Calculated properties

HSE06@PBE gives ordered In$_{0.5}$Ga$_{0.5}$AlO$_3$ (R3, rhombohedral) a calculated E$_{gap}$ of 4.5 eV.
HSE06@PBE gives MoSeS (C2/m) (+2% biaxial strain in the (100) plane) a calculated E$_{gap}$ of 1.2 eV. Experimentally, MoSeS (P3m1) has an optical gap of 1.68 eV (film, 1 layer, photoluminescence).
GFN1-xTB (tight binding) gives NbWMo$_2$Se$_8$ (P$\bar{6}$m2) (remark: doubtful: it relaxed to a cell whose proportions differ from the given one's by over 8%) a calculated E$_{gap}$ of 0.0 eV.
DFT-r2SCAN predicts that Ba$_2$SrSn$_3$O$_9$ (Cmmm) has a calculated E$_{gap}$ of 1.8 eV.
DFT-HSE06 gives AlB$_2$N$_3$ (R32) (at 2 GPa) a calculated E$_{gap}$ of 3.3 eV.
DFT-PBEsol gives Zn4S3Te (Cm) (at 4 GPa) a calculated E$_{gap}$ of 1.1 eV.
HSEsol gives ScGaAl$_2$N$_4$ (P4/mmm) a calculated E$_{gap}$ of 1.9 eV.
HSEsol gives a freestanding sheet of Pt$_2$ZrTiS$_8$ a calculated E$_{gap}$ of 1.4 eV.
HSEsol predicts that a sheet of WMoO6 has a calculated E$_{gap}$ of 2.3 eV.
DFT-PBEsol gives YNi$_4$B (P6/mmm) (+2.4% (10$\bar{1}$0) biaxial strain) a calculated E$_{gap}$ of 0.0 eV. As measured, unstrained YNi4B (P6/mmm) has a band gap of 0 eV (a metal, no gap).
GLLB-SC predicts that rutile HfO$_2$ (P4$_2$/mnm) (at 6 GPa) has a calculated E$_{gap}$ of 7.0 eV. As measured, HfO2 (amorphous) at ambient pressure has a band gap of 5.7 eV (electron energy loss spectroscopy).
DFT (LDA) predicts that trigonal Te (uniaxial strain ε = +1.5% along [11$\bar{2}$0]) (remark: doubtful: the gap is so narrow that the bands may be crossed or inverted) has a calculated E$_{gap}$ of 0.0 eV. As measured, unstrained Te (P3121) has a band gap of 0.34 eV (300 K).
HSE06@PBE gives NaP$_2$BiSe$_6$ (P2$_1$) (+1% (001) biaxial strain) a calculated E$_{gap}$ of 2.4 eV.
HSE06+D3(BJ) predicts that GaAlAsSb (Pmm2) (remark: doubtful: the step to a band edge, which was taken from another method's bands, may not hold here) has a calculated E$_{gap}$ of 0.8 eV.
PBE0@PBE predicts that HfZrW$_2$N$_4$O$_4$ (Cm) has a calculated E$_{gap}$ of 3.0 eV.
r2SCAN0 gives Pb2ZrTiO6 (I4mm) a calculated E$_{gap}$ of 4.7 eV.
PW91 gives Si$_2$GeO$_6$ (C222) (-0.8% (001) biaxial strain) a calculated E$_{gap}$ of 4.7 eV.
DFT-HSE06 gives a freestanding sheet of PtSe$_2$ a calculated E$_{gap}$ of 2.0 eV.
mBJ gives Ge$_2$OF$_2$ (C2/m) (-1.5% (001) biaxial strain) a calculated E$_{gap}$ of 3.7 eV.
SCAN gives Mo$_4$S$_5$SeTe$_2$ (Cm) (+1.5% (100) biaxial strain) a calculated E$_{gap}$ of 0.4 eV.
DFT-PBE gives MgLiSn (F$\bar{4}$3m) (uniaxial strain ε = +1% along [111]) a calculated E$_{gap}$ of 0.0 eV.
DFT-PBEsol predicts that AuIn$_3$ (C2/m) (-0.75% (001) biaxial strain) has a calculated E$_{gap}$ of 0.0 eV.
DFT-PBE predicts that Sn$_2$HfSiO$_8$ (Cmm2) has a calculated E$_{gap}$ of 1.5 eV.
PBEsol0 predicts that K$_5$CuSb$_2$ (R$\bar{3}$m) (+2.4% (0001) biaxial strain) has a calculated E$_{gap}$ of 2.0 eV.
r2SCAN0 gives CuAu-I ordered GaInAs2 (P-4m2) (at 1.5 GPa) a calculated E$_{gap}$ of 1.7 eV. Experimentally, Ga0.5In0.5As (alloy, F-43m) at ambient pressure has a band gap of 0.75 eV.
PBE+D3(BJ) predicts that Ga$_6$TeS$_2$Se$_3$ (P321) has a calculated E$_{gap}$ of 1.0 eV.
DFT-PBEsol gives double perovskite Ba$_2$ZnMoO$_6$ a calculated E$_{gap}$ of 2.2 eV.
HSE06@PBE gives Sn$_3$GeO$_8$ (C2/m) a calculated E$_{gap}$ of 2.7 eV.
DFT (LDA) predicts that Cs2ScTlCl6 (Fm-3m) (+1.6% biaxial strain in the (001) plane) has a calculated E$_{gap}$ of 3.2 eV.
DFT-HSE06 predicts that Cu$_2$InAlO$_4$ (P$\bar{3}$m1) has a calculated E$_{gap}$ of 2.0 eV.
DFT-r2SCAN predicts that LaZn3Si2 (P6/mmm) (started as P6/mmm) has a calculated E$_{gap}$ of 0.0 eV.
LAK gives CdInAlO$_4$ (R3m) a calculated E$_{gap}$ of 1.6 eV.